DFT results

DFT-PBEsol run on β-N4Si3, -1.6% uniaxial strain along [0001] finished: lowest zone-center optical phonon frequency (negative if imaginary) = 177.5 cm-1, mean electronic dielectric constant ε∞ = 4.295, zero-frequency electronic refractive index (directional average) = 2.072, optical anisotropy Δn (ne − no) = 0.007; vs lab value: unstrained N4Si3 (P63/m): electronic permittivity = 4; unstrained N4Si3 (β, P63/m): refractive index = 2.05 (at 589 nm, least principal value)
rVV10 run on C20H16Cl4Cu4As4 (P-1) finished: lowest zone-center optical phonon frequency (negative if imaginary) = 27.65 cm-1
MACE-MPA-0 (machine-learned potential) run on BBaN3Sr2 (P4/mmm) finished: lowest zone-center optical phonon frequency (negative if imaginary) = 57.28 cm-1
DFT-PBEsol run on Co2O6ScTa (R3) (remark: doubtful: the cells may be in different spin or electronic states, so their differences needn't come from the stated change) finished: lowest zone-center optical phonon frequency (negative if imaginary) = 135.3 cm-1
DFT-HSE06 run on PdTl6 (P4/mmm) finished: lowest zone-center optical phonon frequency (negative if imaginary) = 25.37 cm-1
PET-OMat-S (machine-learned potential) run on Ni5GeSi (P4/mmm) finished: lowest zone-center optical phonon frequency (negative if imaginary) = 134.8 cm-1
SevenNet-0+D3(BJ) (machine-learned potential) run on Al4CI6O (R3m) finished: lowest zone-center optical phonon frequency (negative if imaginary) = -98.76 cm-1
EAM (force field) run on Al6CuNiPt2 (Amm2) finished: lowest zone-center optical phonon frequency (negative if imaginary) = -62.41 cm-1
PET-OMAD-S (machine-learned potential) run on Li6Ta7 (R-3m) finished: lowest zone-center optical phonon frequency (negative if imaginary) = 51.88 cm-1
DFT-PBEsol run on PtS (P42/mmc), +1.5% biaxial strain in the (001) plane finished: lowest zone-center optical phonon frequency (negative if imaginary) = 107.1 cm-1
DFT-r2SCAN run on TaPt3 (I4/mmm) finished: lowest zone-center optical phonon frequency (negative if imaginary) = 73.02 cm-1
EAM (force field) run on Pd8Ta (I4/mmm) finished: lowest zone-center optical phonon frequency (negative if imaginary) = 99.00 cm-1
r2SCAN+D3(BJ) run on C2H4O2SSe (Pc), at 3 GPa finished: lowest zone-center optical phonon frequency (negative if imaginary) = 42.88 cm-1
DFT-PBEsol run on γ-Ba4O9Ta2 (P63/m), -1.2% uniaxial strain along [1-100] finished: lowest zone-center optical phonon frequency (negative if imaginary) = 37.18 cm-1, mean electronic dielectric constant ε∞ = 3.946, zero-frequency electronic refractive index (directional average) = 1.987
DFT-PBEsol run on CrNiSn (F-43m) (remark: not the ground state) finished: lowest zone-center optical phonon frequency (negative if imaginary) = 190.4 cm-1
PET-OMAD-S (machine-learned potential) run on AuGaS2 (I-42d) finished: lowest zone-center optical phonon frequency (negative if imaginary) = -36.77 cm-1
DFT-r2SCAN run on Ca2Cd3LaPdPt2 (Amm2) finished: lowest zone-center optical phonon frequency (negative if imaginary) = 57.13 cm-1
PET-OMat-S+D3(BJ) (machine-learned potential) run on C5H8Cl8Ta2O5 (P21/c) finished: lowest zone-center optical phonon frequency (negative if imaginary) = 20.40 cm-1
DFT-r2SCAN run on AuLaPb (P63mc), +0.75% shear strain between [1-100] and [0001] finished: lowest zone-center optical phonon frequency (negative if imaginary) = 52.78 cm-1
PET-OMat-S (machine-learned potential) run on ScSn4TiZr4 (P4/m) finished: lowest zone-center optical phonon frequency (negative if imaginary) = 86.40 cm-1
PET-OMAD-S+D3(BJ) (machine-learned potential) run on C17H22B10 (P-1), at 1 GPa finished: lowest zone-center optical phonon frequency (negative if imaginary) = 44.29 cm-1
SevenNet-l3i5 (machine-learned potential) run on Cr2Co3 (I4/mmm) finished: lowest zone-center optical phonon frequency (negative if imaginary) = 131.0 cm-1
MACE-MPA-0 (machine-learned potential) run on Pd3Sb4Sr2Zr (P-4m2) finished: lowest zone-center optical phonon frequency (negative if imaginary) = 22.04 cm-1
DFT-PBEsol run on Ge2HfPt4Si2Zr2 (Immm) finished: lowest zone-center optical phonon frequency (negative if imaginary) = 42.09 cm-1